Calculated properties

orthorhombic HfZrGe$_{2}$O$_{8}$ (space group Pmm2, orthorhombic), under 8 GPa | PBE+D3(BJ) | calculated smallest direct gap: 1.331 eV
Hg₃SSeTe (space group #156) | PET-OMat-S (machine-learned potential) | mean atomic volume: 32 A^3/atom
rhombohedral Sc$_{3}$AlO$_{6}$ (space group R3, rhombohedral) | SevenNet-0 (machine-learned potential) | incompressibility: 181 GPa
Na2LiF3 (space group P-3m1) | DFT-PBE | mean atomic volume: 11 A^3/atom
orthorhombic Hf$_{3}$Ti$_{2}$NbN$_{6}$ (space group Amm2, orthorhombic), +2.25% shear deformation between [001] and [010] | DFT (LDA) | calculated VBM–CBM gap: 0.0 eV
monoclinic SnGeSeTe (space group Pm, monoclinic), uniaxial strain ε = +0.8% along [010] | rev-vdW-DF2 | largest Te–ligand distance in the first coordination shell: 3.512 Å | avg. transverse strain ε$_{T}$: -0.308 %
Mo2Se3Te (space group P3m1), +1.2% biaxial strain in the (0001) plane | PBE+D3(BJ) (remark: doubtful) | conduction-band effective mass: 0.57 m0
orthorhombic La$_{3}$Sc (space group Imm2, orthorhombic), uniaxial strain ε = +2.4% along [010] | SCAN (remark: doubtful: the average over energy may be far from the value at the Fermi level itself, and can even change the other way) | average DOS within approximately ±0.2 eV of the Fermi level: 1.622 states/eV per atom
GeSe, nanosheet, under an in-plane biaxial strain of +1.5% | DFT (LDA) | electron affinity (EA): 3.7 eV
orthorhombic Zn$_{2}$SeTe (space group Amm2, orthorhombic) | DFT-PBE | heat of formation: -0.3 eV/atom
hexagonal Ta$_{3}$SnS$_{6}$ (space group P6$_{3}$/mcm, hexagonal) | DFT-PBEsol (remark: doubtful) | average DOS within approximately ±0.4 eV of the Fermi level: 0.258 states/eV per atom
rutile SnO$_{2}$ | DFT (LDA) | lowest Γ-point phonon frequency excluding acoustic modes (imaginary reported as negative): 94.59 cm-1
CrOCl, nanosheet, under an in-plane biaxial strain of +2.4% | DFT-r2SCAN | maximum site-projected spin moment: 2.754 Bohr magnetons
AgGaSSe, sheet | DFT-PBE | average DOS within approximately ±0.2 eV of the Fermi level: 0.741 states/eV per atom
monoclinic CdNiCl$_{4}$ (space group C2/m, monoclinic) | rVV10 | mean atomic volume: 23 A^3/atom
Zr4Co2In5 (space group P2/m), -1.5% biaxial strain in the (001) plane | DFT-PBEsol | mean atomic volume: 19 A^3/atom
rhombohedral W$_{2}$CSi (space group R$\bar{3}$m, rhombohedral), under 3 GPa | DFT-PBEsol | mean atomic volume: 12 A^3/atom
hexagonal TiAl$_{3}$C$_{3}$ (space group P6$_{3}$/mmc, hexagonal) | LAK | average DOS within approximately ±0.4 eV of the Fermi level: 0.216 states/eV per atom
tetragonal BaZn$_{4}$Si$_{3}$ (space group P4/mmm, tetragonal) | SevenNet-l3i5 (machine-learned potential) | incompressibility: 58 GPa
tetragonal Na$_{5}$CoSO$_{2}$ (space group P4/mmm, tetragonal) | MACE-MPA-0 (machine-learned potential) | mean atomic volume: 20 A^3/atom [experiment: volume 18.92 Å³/atom (diffraction)]
In$_{3}$GaS$_{4}$, nanosheet, under an in-plane biaxial strain of -1% | HSE03 | calculated smallest direct gap: 2.992 eV
cubic Cs$_{2}$AuInBr$_{6}$ (space group Fm$\bar{3}$m, cubic) | DFT-PBE | mass per unit volume: 5.026 g/cc | nearest-neighbor distance averaged over all atoms: 3.022 Å | cell parameter a: 11.18 Å | mean distance d$_{avg}$ of the 6 nearest atoms from the Au site: 2.802 Å
orthorhombic B$_{2}$NSb (space group Amm2, orthorhombic) | rVV10 | mean atomic volume: 18 A^3/atom
LiAgCl2 (space group R-3m) | DFT-PBE | conduction-band effective mass: 0.39 m0
GeTe, sheet, -1% biaxial strain in its plane | DFT-PBEsol | nearest-neighbor distance averaged over all atoms: 2.698 Å | z$_{max}$ − z$_{min}$ of the atomic positions: 3.070 Å | minimum first-shell distance around Te: 2.698 Å | largest Te–ligand distance in the first coordination shell: 3.044 Å
trigonal MgZnO$_{2}$ (space group P3m1, trigonal) | HSE06@PBE | calculated VBM–CBM gap: 3.4 eV [experiment: MgZnO2 (alloy, P63mc): band gap 4.5 eV (film)]
monoclinic ZnTiO$_{3}$ (space group C2/m, monoclinic) | DFT-PBE (remark: doubtful) | m$_{h}$* (harmonic average over directions): 1.254 m0
Pb₂Fe₂Sm (space group #139) | SevenNet-0 (machine-learned potential) | lowest Γ-point phonon frequency excluding acoustic modes (imaginary reported as negative): -50.93 cm-1
hexagonal SiGe (space group P6$_{3}$/mmc, hexagonal) | GFN1-xTB (tight binding) | mean atomic volume: 19 A^3/atom
tetragonal LiBeAs (space group P4/nmm, tetragonal) | DFT-PBE | lowest Γ-point phonon frequency excluding acoustic modes (imaginary reported as negative): 109.3 cm-1 | ε$_{∞}$ (isotropic average): 9.292 | isotropically averaged refractive index n(λ → ∞): 3.048
orthorhombic Ba$_{3}$HfTi$_{2}$O$_{9}$ (space group Cmm2, orthorhombic) | DFT-r2SCAN (remark: doubtful) | m$_{h}$* (harmonic average over directions): 1.278 m0
VNaP₂S₇ (space group #5) | DFT-PBEsol | maximum site-projected spin moment: 1.712 Bohr magnetons